Compound, Symmetry, System, Functional, Volume [Å³/atom], measured
SrPd2In, Pmma, +1% biaxial strain in the (001) plane, DFT (r2SCAN), 23, -
alpha-alane (AlH3), -, -, DFT-PBEsol, 8, "AlH3 (Pnnm): volume 9.52 Å³/atom (293 K, diffraction)"
AgCoSb6, "R-3, No. 148", -, DFT (r2SCAN), 25, -
CoPtNi2Ag4, I4mm, -, PET-OMat-S (machine-learned potential), 15, -
C2HCl5, "Pnma, No. 62", under an applied pressure of 1 GPa, r2SCAN+D4, 20, -
Ba2BiBr, R-3m, -, DFT (r2SCAN), 44, -
AuCu5Co4Hf6, "Amm2, No. 38", "ε_[001] = -2.4%, uniaxial", DFT (r2SCAN), 15, -
AlPt8, "I4/mmm, No. 139", "ε_[001] = -3%, uniaxial", DFT (LDA), 15, -
AlIn8, "I4/mmm, No. 139", -, hybrid DFT (HSE06), 26, -
NiAu5As, "P4/mmm, No. 123", -, hybrid DFT (HSE06), 18, -
PbPo, "F-43m, No. 216", -, PBEsol+SOC, 50, PbPo (Fm-3m): volume 35.77 Å³/atom (diffraction)
Cu2NiBa, "R3m, No. 160", -, PET-OMat-S (machine-learned potential), 21, -
Zn2WHf5, "I4/mmm, No. 139", -, PET-OMAD-S (machine-learned potential), 19, -
SnCuPd2, "P4/mmm, No. 123", under an applied pressure of 4 GPa, r2SCAN+SOC, 15, -
CuCo2Sc4, "R-3m, No. 166", -, WC, 17, -
ordered PbS0.25Se0.75, "Cmmm, No. 65", -, TM, 28, -
Pd18Mo2MgLi3, "I4mm, No. 107", -, SevenNet-0 (machine-learned potential), 15, -
VBaO3, "Pm-3m, No. 221", -, PET-OMat-S (machine-learned potential), 13, -
ScSrF5, "Immm, No. 71", -, hybrid DFT (HSE06), 18, -
ilmenite SnZnO3, -, "ε_[0001] = -3%, uniaxial", rigid-ion Morse (force field), 11, -
SnCd2Pb2Se5, "P-1, No. 2", -, DFT-PBEsol, 26, -
Ag2AlTlS4, I-4, -, DFT-PBEsol, 23, -
RuTiAs2O8, "Amm2, No. 38", -, DFT (r2SCAN), 13, -
NbTaMo2As6, "Cm, No. 8", under an applied pressure of 6 GPa, HISS, 17, -